Calculated properties

According to BLYP+D3, tetragonal Cu2CdGeSe4 (remark: doubtful: it includes the strain energy of another functional's geometry) has a ΔEf of -0.4 eV per atom.
According to LDA, FePb2C6As6 (P-31m, no. 162) (remark: doubtful: it includes the strain energy of another functional's geometry) has a ΔEf of 1.2 eV per atom.
According to BLYP, LuBiH2O2S2 (Pm, no. 6) (remark: doubtful: it includes the strain energy of another functional's geometry) has a ΔEf of -1.4 eV per atom.
At the MACE-MPA-0 (machine-learned potential) level, Sc3BiSeS5 (P21/m, no. 11) shows a ΔEf of -1.5 eV per atom.
At the r²SCAN level, Ru6Sn5P (Immm, no. 71) shows a ΔEf of 0.0 eV per atom.
According to vdW-DF3-opt2, HfSnPtS6 (P3m1, no. 156) has a ΔEf of -0.9 eV per atom.
At the GGA-PBEsol level, Nb5Ta (P-62m) shows a ΔEf of 0.3 eV per atom.
According to rVV10, Mo2ReS4Se2 (P3m1) has a ΔEf of -0.6 eV per atom.
According to rev-vdW-DF2, PbGe8C7 (P3m1) has a ΔEf of 0.8 eV per atom.
At the LDA level, TiMnCo4Pb2 (P4/nmm, no. 129) (remark: doubtful: it includes the strain energy of another functional's geometry) shows a ΔEf of 0.2 eV per atom.
According to mBEEF, CoNi6Ga (P4/mmm, no. 123) (remark: doubtful: it includes the strain energy of another functional's geometry) has a ΔEf of -0.2 eV per atom.
At the r²SCAN level, Fe5Pt4Co (P4/mmm) shows a ΔEf of -0.3 eV per atom.
According to GGA-PBEsol, BeAu2GeO4 (I-4, no. 82) has a ΔEf of -1.0 eV per atom.
At the SCAN+rVV10 level, CuZnAs (P63mc) (remark: doubtful: it includes the strain energy of another functional's geometry) shows a ΔEf of -0.1 eV per atom.
According to GGA-PBEsol, Ca3Ga4Al2 (C2/m, no. 12) has a ΔEf of -0.5 eV per atom.
At the r2SCAN+rVV10 level, GaBNSb (P3m1, no. 156) shows a ΔEf of 0.1 eV per atom.
Experiment gives KAuCl4 (P21/c) a formation enthalpy of -609 kJ/mol (isoperibol solution calorimetry). According to PET-OMAD-S+D3(BJ) (machine-learned potential), KAuCl4 (P21/c, no. 14) has a ΔEf of -1.0 eV per atom.
At the r²SCAN level, Sc3CoIn (P63/mmc, no. 194) shows a ΔEf of -0.3 eV per atom.
According to vdW-DF3-opt2, SnHgSe2 (I-42d, no. 122) has a ΔEf of -0.1 eV per atom.
According to GGA-PBEsol, Hf3AlC (Cmcm, no. 63) has a ΔEf of -0.6 eV per atom.
According to PET-MAD-S 1.6 (machine-learned potential), ordered PbS0.2Se0.8 (C2/m, no. 12) has a ΔEf of -0.7 eV per atom.
At the PET-OMat-S (machine-learned potential) level, Co2Ir3Al4 (Pmmm, no. 47) shows a ΔEf of -0.3 eV per atom.
At the r²SCAN level, Sr2RhCdN (P4/mmm, no. 123) shows a ΔEf of -0.5 eV per atom.
According to MACE-MPA-0 (machine-learned potential), Nb2Ir3Ru3 (P-3m1, no. 164) has a ΔEf of -0.4 eV per atom.